Simulation summary

Na2LiTaS4 (P-42m, tetragonal), point defect Ta_Li⁰, supercell of 32 atoms by HSE06 -> calculated widest gap near the Fermi level 1.903 eV, calculated gap between filled and empty levels 1.725 eV
Ge5Se2Te3 (Cm, monoclinic) by r2SCAN-L -> calculated widest gap near the Fermi level 0.634 eV, calculated gap between filled and empty levels 0.634 eV
FrMnSb (P4/nmm, tetragonal) by r²SCAN -> calculated widest gap near the Fermi level 1.011 eV, calculated gap between filled and empty levels 1.011 eV
CdZn4Se2Te3 (Cm, monoclinic) by DD-r2SCANH -> calculated widest gap near the Fermi level 2.071 eV, calculated gap between filled and empty levels 2.071 eV
La2CN3Cl (Cmmm, orthorhombic) by HLE16 -> calculated widest gap near the Fermi level 1.318 eV, calculated gap between filled and empty levels 1.318 eV
Pt2CuS4 (P-1, triclinic) by HSE12+SOC -> calculated widest gap near the Fermi level 1.333 eV, calculated gap between filled and empty levels 1.333 eV
Ba2AgCuTe2F2 (P-4m2, tetragonal), point defect V_Te⁰, supercell of 32 atoms by DD-RSH-CAM -> calculated widest gap near the Fermi level 2.753 eV, calculated gap between filled and empty levels 2.753 eV
AsO2, point defect Se_O (site 1 of 3) in a sheet, 1 of 16 replaced by HSE06 -> calculated widest gap near the Fermi level 4.549 eV, calculated gap between filled and empty levels 4.549 eV
rhombohedral GaF3 by HSE06 -> calculated widest gap near the Fermi level 7.740 eV, calculated gap between filled and empty levels 7.740 eV; vs experimental value: band gap = 9.8 eV
InAlPAs (I212121), neutral P vacancy, 32-atom cell by HSE06 (remark: doubtful) -> calculated widest gap near the Fermi level 0.861 eV, net spin moment of the cell 0.500 μB, largest spin moment on one atom 0.045 μB
Hf3SnS8 (P2/m, monoclinic), point defect Nb_Hf (site 1 of 2), 1 of 6 replaced by HSE06+D3(BJ) (remark: doubtful: the moment doesn't fit the electron count, so bands are partly filled on this k-mesh) -> calculated widest gap near the Fermi level 0.405 eV, calculated gap between filled and empty levels 0.000 eV, net spin moment of the cell 0.750 μB, largest spin moment on one atom 0.405 μB
InAl7P4As4 (Pm, monoclinic) by HSE06 -> calculated widest gap near the Fermi level 2.317 eV, calculated gap between filled and empty levels 2.317 eV
RbTbS2 (R-3m, rhombohedral), point defect Cs_Rb, 1 of 7 replaced by r2SCANh (remark: doubtful: the k-points may have missed a band edge, or a crossing of bands) -> calculated widest gap near the Fermi level 3.652 eV, calculated gap between filled and empty levels 3.652 eV
SrAl4O7 (C2/c, monoclinic), point defect Rb_Sr, 1 of 4 replaced by DD-RSH-CAM (remark: doubtful) -> calculated widest gap near the Fermi level 5.168 eV; vs experimental value: SrAl4O7 (C2/c): optical gap = 5.11 eV (powder, doped with 15% Dy3+, combustion synthesis, UV absorption)
willemite-II Si3N4 by HSE06 -> calculated widest gap near the Fermi level 5.582 eV, calculated gap between filled and empty levels 5.582 eV; vs experimental value: Si3N4 (amorphous): band gap = 5.0 eV (stoichiometric)
zincblende ZnPo, point defect F_i⁰, supercell of 32 atoms by r²SCAN -> calculated widest gap near the Fermi level 0.256 eV, calculated gap between filled and empty levels 0.000 eV
Ga3PSb2 (R3) by HSE06 -> calculated widest gap near the Fermi level 0.320 eV, calculated gap between filled and empty levels 0.320 eV
Pb2SeTe (Pmmn, orthorhombic) by r2SCAN0+SOC -> calculated widest gap near the Fermi level 0.676 eV, calculated gap between filled and empty levels 0.676 eV; vs experimental value: PbSe0.5Te0.5 (alloy, Fm-3m): band gap = 0.3 eV (300 K, optical gap)
Ru8Al15Sb (C2, monoclinic) by HSE06 (remark: doubtful: the moment doesn't fit the electron count, so bands are partly filled on this k-mesh) -> calculated widest gap near the Fermi level 0.264 eV, calculated gap between filled and empty levels 0.000 eV, largest spin moment on one atom 0.279 μB
Ca4NiO6 (R-3c, rhombohedral), point defect Pd_Ni, 1 of 4 replaced by HSE06 -> calculated widest gap near the Fermi level 3.021 eV, calculated gap between filled and empty levels 3.021 eV
Ba2MgH6 (Fm-3m, cubic), point defect Sb_Mg, 1 of 8 replaced by HSE06 -> calculated widest gap near the Fermi level 1.532 eV, calculated gap between filled and empty levels 0.753 eV, net spin moment of the cell 1 μB, largest spin moment on one atom 0.072 μB
CaIn2O4 (Cmcm, orthorhombic) by DD-PBE0 -> calculated widest gap near the Fermi level 3.768 eV, calculated gap between filled and empty levels 3.768 eV; vs experimental value: CaIn2O4 (orthorhombic, Pnma): band gap = 3.88 eV (powder, diffuse reflectance)
BaAgSF (P4/nmm, tetragonal), point defect Br_S, 1 of 8 replaced by AM05 -> calculated widest gap near the Fermi level 1.402 eV, calculated gap between filled and empty levels 0.000 eV
TaS2H (R3m, rhombohedral) by LAK -> calculated widest gap near the Fermi level 2.426 eV, calculated gap between filled and empty levels 2.426 eV